Calculated properties

compound, symmetry, functional, volume per atom [Å³/atom], experiment
strontium metatantalate (SrTa2O6), P-31m, PET-OMAD-S (machine-learned potential), 14, SrTa2O6 (Pnma): volume = 13.12 Å³/atom (diffraction)